First-principles data

When Li$_3$Co$_2$TaO$_6$ (space group C2/m) is calculated with PBEsol, the cell volume per atom is 9.3 Å^3/atom.

We ran SCAN on Mg$_2$PBr (space group P3m1) and found that its cell volume per atom is 22.8 Å^3/atom.

We ran LAK on double perovskite Sr$_2$AlSbO$_6$ (+2.25% uniaxial deformation along [110]) and found that its cell volume per atom is 12.1 Å^3/atom.

When ordered Ga$_{0.5}$Al$_{0.5}$P (space group Pm) (Pm configuration, 56% heteroatomic pairs) is calculated with PBEsol, the cell volume per atom is 20.3 Å^3/atom.

When La$_2$CdSn (space group Amm2) is calculated with RPBE, the cell volume per atom is 33.6 Å^3/atom.

We ran LDA on Bi3Sb5 (space group R3m) and found that its cell volume per atom is 31.4 Å^3/atom.

When gamma-CuI (space group F-43m) is calculated with PBE+D3(BJ), the cell volume per atom is 26.5 Å^3/atom. In experiments on CuI (F-43m), the volume is 27.74 Å³/atom (diffraction).

We ran LDA on CdSc$_2$Te$_4$ (space group I-4) and found that its cell volume per atom is 33.5 Å^3/atom.